Computed values

According to DFT-r2SCAN, the (041) surface plane of orthorhombic AlVTi$_2$ [Cmcm, no. 63] has a surface energy of 2.1 J/m². At the DFT-r2SCAN level, the (221) surface plane of cubic NiNb$_3$ [Pm$\bar{3}$n, no. 223] (no spin) shows a surface energy of 2.5 J/m². At the DFT-HSE06 level, monoclinic WNa$_4$O$_5$ [C2/m, no. 12] shows a calculated least direct gap of 4.98 eV and a calculated band gap with spin-orbit coupling of 4.91 eV. According to r2SCAN+rVV10, hexagonal BiBeLi [P6$_3$mc, no. 186] has a shear modulus of 42 GPa and a Young's modulus of 99 GPa. According to DFT-r2SCAN, triclinic Zr$_2$Mn$_2$Y$_2$CaNaO$_{12}$ [P1, no. 1] has an energy of formation of -3.1 eV per atom. According to r2SCAN+rVV10, monoclinic ZrCr$_2$ZnSe$_6$ [P2/m, no. 10] has a calculated least direct gap of 0.40 eV. According to r2SCAN+U, monoclinic GaInNi$_2$O$_5$ [P2$_1$/m, no. 11] has an energy of formation of -1.7 eV per atom. At the DFT-r2SCAN level, tetragonal Au$_2$Ti [I4/mmm, no. 139] shows a volume of 17 Å³ per atom. Measurements on it find a volume of 16.74 Å³/atom (diffraction). According to DFT-r2SCAN, the (101) surface of Ti4Fe2Pd3Sn4 [P42/nmc] has a work function of 4.2 eV. According to LAK, ZnSi3P2 [C2] has a bulk modulus of 93 GPa. According to PBEsol+DMFT at 600 K, paramagnetic, Li2MgFeO4 [P2/c] has a largest instantaneous local moment along one axis by DMFT of 3.96 μB, a paramagnet's largest lasting local moment along one axis by DMFT of 3.84 μB and a gap of the paramagnet by DMFT of 0.9 eV. At the DFT-r2SCAN level, orthorhombic RhSc$_2$Sb [Cmcm, no. 63] shows a volume of 21 Å³ per atom.